According to HSEsol, tetragonal MgP₂ (I4₁22, #98) has a harmonic mean of the directional hole effective masses of 0.344 m_e. According to DFT-PBEsol, Ru2SiGe (P-3m1) (3 + 3 superlattice) has a formation enthalpy of -0.49 eV per atom. According to DFT-PBEsol, orthorhombic Cd₂N₃Ta (Cmc2₁, #36) has a harmonic mean of the directional hole effective masses of 1.336 m_e. In experiments on Al3Ta (I4/mmm), the volume is 15.75 Å³/atom (293 K, diffraction). At the DFT-HSE06 level, D022 Al₃Ta (I4/mmm, #139) shows a volume of 15.7 A^3/atom. According to PET-OMat-S+D3(BJ) (machine-learned potential), trigonal ordered Mg₀.₅Zn₀.₅O (P3m1, #156) (superlattice, 3/3 stacking) has a Voigt–Reuss–Hill shear modulus of 44.64 GPa, a Young's modulus (Voigt–Reuss–Hill average) of 119.7 GPa, a ν_VRH of 0.341, a vL (polycrystal) of 6.634 km s⁻¹, an aggregate shear-wave velocity VS of 3.259 km s⁻¹ and an elastic-constant Debye temperature TD of 475.7 K. At the PET-OMat-S (machine-learned potential) level, orthorhombic Co₆FeGa₄Mn (Cmmm, #65) (superlattice, 2/2 stacking) shows a formation enthalpy of -0.22 eV per atom. At the r2SCAN+D3(BJ) level, trigonal ordered PtTe₀.₅Se₀.₅S (P3m1, #156) (superlattice, 1/1 stacking) shows a theoretical energy band gap of 0.00 eV. At the r2SCAN+D3(BJ) level, rhombohedral NbSSe (R3̄m, #166) (superlattice, 2/2 stacking) shows a volume of 21.0 A^3/atom. At the DFT-HSE06 level, CoCu2Ni2 (I4mm) (remark: doubtful: it includes the strain energy of another functional's geometry) shows a formation enthalpy of 0.08 eV per atom. At the revTPSS level, orthorhombic Ir₄LiMgSn₄ (Pmm2, #25) (superlattice, 1/1 stacking) (remark: doubtful: it includes the strain energy of another functional's geometry) shows a formation enthalpy of -0.28 eV per atom. According to DFT (LDA), tetragonal AuCu₂Fe₂NiPt₂ (P4̄m2, #115) (superlattice, 1/1 stacking) has a DOS near EF (about ±0.4 eV) of 0.679 states/eV per atom, a spin polarization near the Fermi level of -59.40 % and a maximum site-projected spin moment of 3.002 μB. At the DFT-r2SCAN level, HfZrB4 (P6/mmm) (2 + 2 superlattice) shows a B0 of 250 GPa. At the DFT-r2SCAN level, TaVPd (P21/m) (2 + 2 superlattice) shows a volume of 15.5 A^3/atom. At the r2SCAN+D3(BJ) level, a two-dimensional crystal of HfSSe shows a unit-cell parameter a of 3.688 angstrom, an average nearest-neighbor distance of 2.580 angstrom and a thickness between the outermost atoms of 2.983 angstrom. According to DFT (LDA), TiCl2Br2 (P2/c) (remark: doubtful: it includes the strain energy of another functional's geometry) has a formation enthalpy of -1.65 eV per atom. According to DFT-PBEsol, orthorhombic SiTa (Pnma, #62) has a DOS near EF (about ±0.4 eV) of 0.531 states/eV per atom. At the SG4 level, tetragonal ordered HgSn₀.₅Ge₀.₅AsP (P4̄, #81) (superlattice, 2/2 stacking) shows a volume of 24.9 A^3/atom. At the HISS level, cubic CoInMgNi (F4̄3m, #216) shows a net magnetization of 0.41 μB per atom. At the PET-MAD-S 1.6 (machine-learned potential) level, orthorhombic AsCdPPb (I2₁2₁2₁, #24) (superlattice, 1/1 stacking) shows a Voigt–Reuss–Hill shear modulus of 21.06 GPa, a Young's modulus (Voigt–Reuss–Hill average) of 55.74 GPa, a highest Γ-point phonon frequency of the simulation cell of 280.3 1/cm, a ν_VRH of 0.323, a vL (polycrystal) of 3.599 km s⁻¹ and an aggregate shear-wave velocity VS of 1.839 km s⁻¹. According to DFT-PBEsol, Y2SnGe (Amm2) (3 + 3 superlattice) has a DOS near EF (about ±0.4 eV) of 0.535 states/eV per atom. According to PET-OMat-S (machine-learned potential), rhombohedral CsGeI₃ has a formation enthalpy of -0.97 eV per atom. At the vdW-DF2 level, tetragonal Fr₂H₂Pt (I4/mmm, #139) shows a volume of 30.4 A^3/atom. At the DFT-PBEsol level, tetragonal Al₃BiTe₂ (I4/mmm, #139) shows a DOS near EF (about ±0.4 eV) of 0.332 states/eV per atom. At the PET-OMAD-S (machine-learned potential) level, orthorhombic CGaLaScY (Pmmm, #47) (superlattice, 1/1 stacking) shows an elastic-constant Debye temperature TD of 355.8 K. According to TPSS, orthorhombic FeMgPdPt (Pmmm, #47) (superlattice, 1/1 stacking) has a DOS near EF (about ±0.4 eV) of 0.556 states/eV per atom, a spin polarization near the Fermi level of -58.84 % and a maximum site-projected spin moment of 3.208 μB. According to rVV10, tetragonal Fe₃NiPd₂Pt₂ (P4/nmm, #129) (superlattice, 2/2 stacking) has a net magnetization of 1.38 μB per atom. According to HISS, orthorhombic ordered Zr₀.₅Ti₀.₅Nb₂Cd (Pmmm, #47) (superlattice, 2/2 stacking) has a theoretical energy band gap of 0.00 eV. According to DFT (LDA), tetragonal GeNSr (P4/nmm, #129) has a theoretical energy band gap of 0.00 eV. According to PET-OMat-S (machine-learned potential), Ti6NiPt (Pm-3) (1 + 1 superlattice) has an elastic-constant Debye temperature TD of 357.8 K. According to PET-MAD-S 1.6 (machine-learned potential), tetragonal Ge₂Nb₂Ta (P4/mbm, #127) has a formation enthalpy of -0.45 eV per atom. According to RPA@PBEsol, tetragonal Co₂SiZn (P4/mmm, #123) (remark: doubtful: it includes the strain energy of another functional's geometry) has a formation enthalpy of -0.26 eV per atom. According to DFT-r2SCAN, Zr3Ta3AlIr (R32) (2 + 2 superlattice) has a DOS near EF (about ±0.4 eV) of 0.765 states/eV per atom.